According to HISS, a (110) thin film of CuAgLa (about 8 Å thick (on the ordered crystal's own axes), with Lu for the outermost La) has a density of electronic states g(E) within roughly 0.2 eV on either side of the Fermi level of 0.512 states/eV per atom.
At the r2SCAN level, a neutral missing nitrogen atom (v$_{N}$) (site 4 of 8) in Al$_{3}$Ga$_{3}$In$_{2}$N$_{8}$ in Cm (32-atom cell) shows an average outward relaxation of the first-neighbor shell around the defect of 0.057 Å and a maximum change in position of a host atom of 0.128 Å.
According to r²SCAN+SOC, InPt$_{2}$Sc (110) in P4/mmm (17.0 Å film) has a work function of 4.29 eV.
At the r2SCAN level, copper-site gold (Au$_{Cu}$) in alpha-CuI$_{2}$O$_{6}$ (1 in 4) shows a calculated max. energy gap near E$_{F}$ of 1.200 eV and a calculated gap between the highest occupied and lowest unoccupied levels of 0.565 eV.
At the PBEsol level, CdAl4As4Se in Cm shows a strong-absorption onset (α = 10 μm⁻¹) of 2.489 eV, a 589 nm reflectivity of 33.98 %, a RI at 589 nm of 3.780, an extinction coefficient at 589 nm of 0.230, a RI at 193 nm of 1.281 and an extinction coefficient at 193 nm of 2.452.
According to PBEsol, N substituting for C in Ti3TaC in C2/m (1 in 6) has a substitution energy of -2.32 eV.
At the MACE-MPA-0 (machine-learned potential) level, a neutral aluminum-on-phosphorus antisite (Al$_{P}$) in Al$_{2}$InNP$_{2}$ in I-4m2 (30-atom cell, from the pure elements) shows an energy of formation of 2.57 eV.
According to PBEsol, ZnMgTe$_{2}$ (110) in I-42d (11.1 Å film) has a surface energy γ of 0.35 J/m2.
At the PET-OMAD-S (machine-learned potential) level, NaGeP in P6$_{3}$mc shows a formation energy of -0.30 eV atom⁻¹.
According to HSE12s, MoTa$_{2}$Ge$_{2}$Si$_{4}$ in C2 has a density of electronic states g(E) within roughly 0.4 eV on either side of the Fermi level of 0.244 states/eV per atom.
According to rVV10, V$_{2}$NbS$_{6}$ in P-31m has a net magnetization of 0.20 μB per atom.
At the HSE06 level, NbTi$_{4}$N$_{4}$ in I4/m shows a density of electronic states g(E) within roughly 0.2 eV on either side of the Fermi level of 0.333 states/eV per atom.
According to r2SCAN, OsCoSr$_{2}$O$_{6}$ (100) in I4/m (8.2 Å film) has a net magnetization of 0.62 μB per atom.
At the HSE06 level, Sc substituting for W (next to 6 Se) in W3MoSe3Te5 in P3m1 (1 in 9) shows a calculated max. energy gap near E$_{F}$ of 0.228 eV and a calculated gap between the highest occupied and lowest unoccupied levels of 0.000 eV.
At the vdW-DF2 level, an ultrathin sheet of CoMg$_{2}$Br$_{6}$ in P-31m (1 layer) shows a valence band maximum below the vacuum level of 6.28 eV.
According to PBEsol, titanium-site zirconium (Zr$_{Ti}$) (13-fold site) in CuMnTi$_{4}$ in P4/mmm (1 in 16) has a substitution energy of 0.48 eV.
According to HSE06, Ti3Co2RuSi3 in Amm2 has a calculated band gap of 0.00 eV.
At the MACE-MPA-0 (machine-learned potential) level, BiSnAu in R3 shows a c$_{44}$ of 12.46 GPa, a highest phonon frequency at q = 0 for the cell used in the calculation of 120.9 cm^-1, an isotropic Poisson ratio (VRH) of 0.418, a v$_{L}$ (polycrystal) of 2.267 km s⁻¹, a v$_{t}$ (polycrystal) of 0.853 km s⁻¹ and an elastic-constant Debye temperature T$_{D}$ of 95.14 K.
At the PET-OMAD-S (machine-learned potential) level, Ti3InN in C2/m shows a polycrystalline shear modulus in the Voigt-Reuss-Hill approximation of 63.76 GPa, a polycrystalline Young's modulus (Hill) of 164.2 GPa, an isotropic Poisson ratio (VRH) of 0.288, a v$_{L}$ (polycrystal) of 5.894 km s⁻¹, a v$_{t}$ (polycrystal) of 3.218 km s⁻¹ and an elastic-constant Debye temperature T$_{D}$ of 436.2 K.
According to HSE06, nickel tungsten oxide in P2/c (remark: not the ground state) has a calculated band gap of 3.61 eV. Experimentally, NiWO4 (P2/c) has a band gap of 3.0 eV (monoclinic wolframite, powder, 300 K, optical absorption).
According to r2SCAN, rock-salt lead monotelluride (110) (11.4 Å film) has an E$_{vac}$ − E$_{CBM}$ of 4.18 eV. In the lab, PbTe (Fm-3m) shows an electron affinity of 4.6 eV.
At the mBEEF level, the (010) surface of Cs2TiF4Cl2 in C2/m (13.7 Å film) shows a valence band maximum below the vacuum level of 7.74 eV.
At the r2SCAN level, AlZnV$_{3}$TiC$_{2}$ in Cm shows a V/N of 12.2 Å^3/atom.
According to SG4, the (010) surface of TiNbMo4 in Cmmm (14.3 Å film) (remark: doubtful: it includes the strain energy of another functional's geometry) has a surface energy γ of 4.14 J/m2.
According to MACE-MPA-0 (machine-learned potential), Ag$_{2}$MgGeO$_{4}$ in I-4 has a formation energy of -1.47 eV atom⁻¹.
According to PET-OMat-S+D3(BJ) (machine-learned potential), a sheet of GeAs2 in Pbam (2 layers) has a cleavage energy of 0.47 J/m2.
At the PET-OMat-S (machine-learned potential) level, a neutral C vacancy (site 3 of 7) in Hf4Zr4C7N in Cm (48-atom cell, from the pure elements) shows an energy of formation of 1.70 eV.
At the r²SCAN-L level, V$_{4}$Sr$_{6}$AsO$_{15}$ in R3m shows a largest atomic spin magnetic moment of 0.340 μ_B.
At the PBEsol level, the (110) surface of La4PdAg3 in P4/mmm (10.6 Å film) shows a surface energy γ of 0.81 J/m2.
At the PET-MAD-S 1.6 (machine-learned potential) level, AuRh$_{3}$Mg$_{8}$ in C2/m shows a K$_{0}$ of 77 GPa.
At the SCAN level, Zr$_{2}$SiGeO$_{8}$ in I-4m2 shows a V/N of 11.4 Å^3/atom.
According to r2SCAN, PdNbSi (110) in Pnma (8.1 Å film) has an average nearest-neighbor distance of 2.461 Å, a vertical distance between the film's topmost and bottommost nuclei of 7.344 Å and a shortest interatomic distance of 2.339 Å.